AlP [Pa-3, No. 205]
functional: GFN1-xTB (tight binding)
shear modulus (VRH average): 35.87 GPa
Young's modulus (Voigt–Reuss–Hill average): 91.04 GPa
C11: 117.7 GPa
C12: 39.63 GPa
C44: 33.90 GPa
Poisson's ratio from the Hill-averaged bulk and shear moduli: 0.269

LiAuSb [P-43m, No. 215]
functional: DFT-PBEsol
N(E) within ~0.4 eV of EF: 0.422 states/eV per atom

PbSiBi2 [R3m, No. 160]
functional: DFT-PBEsol
N(E) within ~0.2 eV of EF: 0.419 states/eV per atom

rocksalt HfN
functional: DFT-PBEsol
N(E) within ~0.2 eV of EF: 0.300 states/eV per atom
mean Fermi speed: 11.00 10⁵ m/s

PbO [P42/mmc, No. 131]
functional: DFT-PBEsol
C11: 96.41 GPa
C12: 17.43 GPa
C13: 57.58 GPa
C33: 172.0 GPa
C44: 19.28 GPa
shear modulus (VRH average): 12.48 GPa

NbMo [Cmmm, No. 65], (100) in-plane biaxial strain of -1.5%
functional: DFT-PBE
lowest Γ-point phonon frequency excluding acoustic modes (imaginary reported as negative): 191.6 cm-1

SrMgBr4 [P4/mmm]
functional: DFT-PBE
ρ: 3.913 g/cm^3
mean nearest-neighbor separation: 3.055 Å
a: 5.032 Å
cell parameter along the c axis: 7.234 Å
avg. NN distance at the Br site (9 neighbors): 3.335 Å

SiO2 [C2/c, No. 15], uniaxially strained by +1.6% along [001]
functional: DFT-PBEsol
a: 8.829 Å
lattice parameter b: 4.985 Å
cell parameter along the c axis: 9.025 Å
ρ: 2.164 g/cm^3
mean nearest-neighbor separation: 1.616 Å
minimum first-shell distance around Si: 1.611 Å
measured: unstrained SiO2 (hexagonal): density = 2650 kg/m³ (298 K)

Cd2PI [P3m1, No. 156], (0001) in-plane biaxial strain of -1.6%
functional: rev-vdW-DF2
strain-induced change in total energy: 5.244 meV/atom
mean in-plane stress (negative in compression): -1.545 GPa

NaCl-type CsF
functional: DFT-PBEsol
volume per atom: 26.4 Å3/atom
measured: volume = 27.11 Å³/atom (diffraction)

CdHgO2 [P4/mmm, No. 123], uniaxially strained by +1.5% along [100]
functional: r²SCAN+SOC
N(E) within ~0.2 eV of EF: 0.140 states/eV per atom

PbZnSnS4 [R3m, No. 160], in the unit cell of PbZnGeS4
functional: DFT (LDA)
N(E) within ~0.2 eV of EF: 0.274 states/eV per atom

tetragonal perovskite SrZrO3, uniaxially strained by -3% along [110]
functional: PBE0@PBE
theoretical electronic band gap: 6.20 eV

Sb2SSeI2 [Pmn21, No. 31], +1.8% [100]/[001] shear strain
functional: SevenNet-0+D3(BJ) (machine-learned potential)
strain-induced change in total energy: 0.357 meV/atom
σ_shear: 0.210 GPa

MoSeTe, nanosheet
functional: DFT (r2SCAN)
remark: doubtful
conduction band minimum below the vacuum level: 4.21 eV

Hg2Re2O7 [Fd-3m, No. 227]
functional: DFT-PBE
remark: doubtful: it includes the strain energy of another functional's geometry
E_f: -1.12 eV per atom

Sn5Ge3C4 [P3m1]
functional: DFT-PBEsol
E_f: 0.59 eV per atom

PtCo2NiB4 [Pm, No. 6], in the unit cell of FeCo2NiB4
functional: DFT (LDA)
theoretical electronic band gap: 0.00 eV

FeAl [Pm-3m, No. 221], pressure: 7.5 GPa
functional: PBE+D2
N(E) within ~0.2 eV of EF: 1.016 states/eV per atom
mean Fermi speed: 3.405 10⁵ m/s
spin polarisation near the Fermi level: -70.64 %
maximum site-projected spin moment: 0.672 μ_B
measured: FeAl (Pm-3m) at ambient pressure: ordered moment = 0 μB (for Fe)

Sn4GeSi7 [Cm, No. 8], uniaxially strained by +2% along [010]
functional: DFT-PBEsol
volume per atom: 24.9 Å3/atom

B2 TiRu [Pm-3m], -1.6% biaxial strain in the (110) plane
functional: DFT (r2SCAN)
volume per atom: 14.1 Å3/atom
measured: unstrained TiRu (Pm-3m): volume = 14.47 Å³/atom (diffraction)

RbYAl8 [C2/m, No. 12]
functional: DFT (LDA)
volume per atom: 20.7 Å3/atom

FePt [Pm-3m, No. 221], in the unit cell of FeNi
functional: DFT-PBE
mean nearest-neighbor separation: 2.469 Å
avg. NN distance at the Pt site (8 neighbors): 2.469 Å

CoNiAl2 [P4/mmm, No. 123]
functional: DFT-PBE
volume per atom: 11.9 Å3/atom